First-principles data

Within DFT (LDA), the CuPt (110) surface in P4/mmm (5.9 Å slab) is found to have a work function φ of 5.64 eV.
BiNbO4 in Pmn21 was studied in DFT (LDA), where its harmonic mean of the directional hole effective masses equals 1.512 m0.
An ultrathin sheet of HfZr2Se6 in P-31m (2 layers thick) was studied in PBE0@PBE, where its calculated energy band gap equals 1.76 eV.
A neutral F-site vacancy (site 1 of 3) in α-calcium pentafluoroaluminate in C2/c (simulation box of 28 atoms) was studied in DFT-PBE, where its M_tot per cell equals 1 μB and its largest local magnetic moment (spin contribution) equals 0.057 μB.
the hafnium(IV) silicate (10-10) surface in P6_3mc (5.1 Å slab) was studied in HSE06@PBE, where its CBM depth below vacuum equals 2.55 eV.
A neutral P vacancy in K4ZnP2 in R-3m (under +1% of biaxial strain in the (0001) plane, 28-atom cell) was studied in PBE0, where its calculated E_LUMO − E_HOMO equals 1.057 eV and its largest local magnetic moment (spin contribution) equals 0.063 μB.
A neutral Si-site vacancy (site 1 of 7) in Sn3Si7 in Cm (simulation box of 30 atoms) was studied in DFT-PBEsol (remark: doubtful), where its M_tot per cell equals 0.235 μB and its largest local magnetic moment (spin contribution) equals 0.030 μB.
Within DFT (LDA), the RuRh (100) surface in C2 (5.7 Å slab) (remark: doubtful: it includes the strain energy of another functional's geometry) is found to have a surface energy γ of 3.33 J/m2.
An ultrathin sheet of Zr2SnPtS8 in C2/m (2 layers thick) was studied in DFT (LDA), where its CBM depth below vacuum equals 5.65 eV.
Experimentally, Ga2AlN3 (alloy, P63mc) has a band gap of 4.09 eV (film, photoluminescence peak). A neutral N interstitial in Ga2AlN3 in P3m1 (36-atom cell) was studied in DFT (LDA), where its calculated largest Eg near the Fermi energy equals 1.123 eV and its calculated E_LUMO − E_HOMO equals 0.313 eV.
Within rigid-ion Morse (force field), SiGe3O8 in P-4m2 (remark: doubtful: the cell and its end members may not have kept one structure) is found to have a mixing energy relative to SiO2 and GeO2 in the Fd-3m structure of 7.202 meV/atom.
Within DFT-PBE, a neutral C-site vacancy (site 3 of 3) in Ta2Nb2C3 in R3m (simulation box of 28 atoms) is found to have a mean density of states in a window of roughly ±0.4 eV centred on EF of 0.384 states/eV per atom.